Si substituting for P (next to 2 Al and 2 Ga) in GaAl3P2Sb2 [Cm] (1 in 12) was studied in HSE06 hybrid DFT, where its calculated widest gap in the density of states around E<sub>F</sub> equals 1.211 eV and its calculated energy gap between occupied and unoccupied states equals 0.000 eV. triclinic PtSi<sub>3</sub>As<sub>2</sub> [P1, #1] was studied in r2SCAN+SOC, where its calculated widest gap in the density of states around E<sub>F</sub> equals 0.499 eV and its calculated energy gap between occupied and unoccupied states equals 0.499 eV. Tin substituting for gallium (Sn<sub>Ga</sub>) in monoclinic CrGaF<sub>4</sub> [C2/c, #15] (on 1 of 6 sublattice sites) was studied in r2SCAN meta-GGA, where its calculated widest gap in the density of states around E<sub>F</sub> equals 1.230 eV and its calculated energy gap between occupied and unoccupied states equals 0.000 eV. Within r2SCAN meta-GGA, a neutral magnesium vacancy defect (Vac<sub>Mg</sub>) (site 2 of 2) in monoclinic Mg<sub>2</sub>PbSnS<sub>4</sub> [P2/m, #10] (32-atom host supercell) (remark: doubtful) is found to have a calculated widest gap in the density of states around E<sub>F</sub> of 0.357 eV. K2NiF4-type Ca<sub>2</sub>SiO<sub>4</sub> [I4/mmm, #139] was studied in DSH, where its calculated widest gap in the density of states around E<sub>F</sub> equals 8.018 eV and its calculated energy gap between occupied and unoccupied states equals 8.018 eV. Sulfur substituting for fluorine (S<sub>F</sub>) in trigonal Na<sub>2</sub>TiF<sub>6</sub> [P-31m, #162] (on 1 of 18 sublattice sites) was studied in HSE06 hybrid DFT, where its calculated widest gap in the density of states around E<sub>F</sub> equals 2.201 eV, its calculated energy gap between occupied and unoccupied states equals 2.201 eV, its net spin magnetisation per cell equals 1 Bohr magnetons and its largest single-site spin moment (m<sub>max</sub>) equals 0.665 Bohr magnetons. Within HSE06 hybrid DFT, a neutral gallium vacancy defect (Vac<sub>Ga</sub>) (site 4 of 6) in orthorhombic InGa<sub>6</sub>As<sub>3</sub>Sb<sub>4</sub> [Imm2, #44] (28-atom host supercell) is found to have a calculated widest gap in the density of states around E<sub>F</sub> of 0.372 eV and a calculated energy gap between occupied and unoccupied states of 0.000 eV. Neutral interstitial radium (Ra<sub>i</sub>) in trigonal LiRaFeF<sub>6</sub> [P312, #149] (27-atom host supercell) was studied in PBEsol+SOC, where its calculated widest gap in the density of states around E<sub>F</sub> equals 1.850 eV and its calculated energy gap between occupied and unoccupied states equals 0.000 eV. Within PBE0, tetragonal PbTiO<sub>3</sub> [P4mm, #99] is found to have a calculated widest gap in the density of states around E<sub>F</sub> of 3.785 eV and a calculated energy gap between occupied and unoccupied states of 3.785 eV. Rubidium substituting for barium (Rb<sub>Ba</sub>) (site 3 of 3) in gamma-Ba<sub>4</sub>Ta<sub>2</sub>O<sub>9</sub> [P6<sub>3</sub>/m, #176] (on 1 of 8 sublattice sites) was studied in r2SCAN+D3(BJ), where its calculated widest gap in the density of states around E<sub>F</sub> equals 4.428 eV and its calculated energy gap between occupied and unoccupied states equals 0.091 eV. Phosphorus substituting for antimony (P<sub>Sb</sub>) (next to 2 Al and 2 Ga) in orthorhombic Ga<sub>2</sub>AlSb<sub>3</sub> [Cmc2<sub>1</sub>, #36] (on 1 of 24 sublattice sites) was studied in DFT (PBEsol), where its calculated widest gap in the density of states around E<sub>F</sub> equals 0.339 eV and its calculated energy gap between occupied and unoccupied states equals 0.339 eV. Si substituting for As (next to 1 Al and 3 Ga) in Ga3Al2PAs4 [Cm] (1 in 12) was studied in r2SCAN meta-GGA, where its calculated widest gap in the density of states around E<sub>F</sub> equals 1.439 eV and its calculated energy gap between occupied and unoccupied states equals 0.000 eV. Within WC, orthorhombic SrGa<sub>2</sub>B<sub>2</sub>O<sub>7</sub> [Cmcm, #63] is found to have a calculated widest gap in the density of states around E<sub>F</sub> of 4.079 eV and a calculated energy gap between occupied and unoccupied states of 4.079 eV. A neutral B vacancy in NaSrBO3 [P21/c] (48-atom cell) was studied in DFT (PBEsol), where its calculated widest gap in the density of states around E<sub>F</sub> equals 2.275 eV and its calculated energy gap between occupied and unoccupied states equals 0.648 eV. Within r2SCAN meta-GGA, a neutral F vacancy (next to 1 Li, 1 Na and 2 Y) in NaLiY2F8 [Cmcm] (24-atom cell) is found to have a calculated widest gap in the density of states around E<sub>F</sub> of 5.608 eV and a calculated energy gap between occupied and unoccupied states of 1.110 eV. Potassium substituting for barium (K<sub>Ba</sub>) in orthorhombic BaCO<sub>3</sub> [Ama2, #40] (doped with 12.5% potassium) was studied in DFT (PBEsol), where its calculated widest gap in the density of states around E<sub>F</sub> equals 4.462 eV and its calculated energy gap between occupied and unoccupied states equals 0.000 eV. Measurements on InGaO3 (β-Ga2O3 type, C2/m) find a band gap of 3.3 eV (approximate). Within DSH, hexagonal InGaO<sub>3</sub> is found to have a calculated widest gap in the density of states around E<sub>F</sub> of 4.299 eV and a calculated energy gap between occupied and unoccupied states of 4.299 eV. Within HSE06 hybrid DFT, tetragonal ordered TiPtGe<sub>0.25</sub>Si<sub>0.75</sub> [I-42m, #121] is found to have a calculated widest gap in the density of states around E<sub>F</sub> of 1.676 eV and a calculated energy gap between occupied and unoccupied states of 1.676 eV. Within HSE06 hybrid DFT, Te substituting for Se in Ag2HgSiS2Se2 [C2] (1 in 8) is found to have a calculated widest gap in the density of states around E<sub>F</sub> of 1.117 eV and a calculated energy gap between occupied and unoccupied states of 1.117 eV. Tin substituting for arsenic (Sn<sub>As</sub>) in hexagonal KAs<sub>4</sub>O<sub>6</sub>Br [P6/mmm, #191] (on 1 of 12 sublattice sites) was studied in DD-RSH-CAM (remark: doubtful), where its calculated widest gap in the density of states around E<sub>F</sub> equals 2.449 eV. Within DFT-LDA, Ga substituting for Si in CdSiPAs [I212121] (1 in 10) is found to have a calculated widest gap in the density of states around E<sub>F</sub> of 0.997 eV and a calculated energy gap between occupied and unoccupied states of 0.000 eV. Within HSE06 hybrid DFT, a neutral aluminum vacancy defect (Vac<sub>Al</sub>) (site 1 of 2) in rhombohedral ZnAl<sub>2</sub>SnO<sub>6</sub> [R3, #146] (40-atom host supercell) is found to have a calculated widest gap in the density of states around E<sub>F</sub> of 2.708 eV, a calculated energy gap between occupied and unoccupied states of 0.860 eV, a net spin magnetisation per cell of 3 Bohr magnetons and a largest single-site spin moment (m<sub>max</sub>) of 0.574 Bohr magnetons. In the lab, CdGeAs2 (I-42d) shows a band gap of 0.53 eV. Within HSEsol, chalcopyrite CdGeAs<sub>2</sub> is found to have a calculated widest gap in the density of states around E<sub>F</sub> of 0.339 eV and a calculated energy gap between occupied and unoccupied states of 0.339 eV. Within r2SCAN meta-GGA, Hf substituting for Sc (5-fold site) in Sc2Zn2O5 [R3m] (1 in 8) is found to have a calculated widest gap in the density of states around E<sub>F</sub> of 2.969 eV and a calculated energy gap between occupied and unoccupied states of 0.000 eV.